First-principles data

- Cu, (111) film, about 8 Å thick: r2SCAN meta-GGA density of electronic states g(E) within roughly 0.2 eV on either side of the Fermi level 0.327 states/eV per atom
- beta-lead(II) oxide (Pbcm), two-dimensional structure, 4 layers: PBE+D3(BJ) calculated band-gap energy 2.12 eV; vs observed: bulk PbO (Pbcm): band gap 2.7 eV (at an unstated temperature)
- FeTi2S2Se2 (C2/m), (001) surface, 5.2 Å film: DFT (PBE) (remark: doubtful) density of electronic states g(E) within roughly 0.2 eV on either side of the Fermi level 0.662 states/eV per atom
- HgIn, (11-20) surface slab, about 7 Å thick, with Tl for the outermost Hg: DFT-LDA E_vac − EF 4.13 eV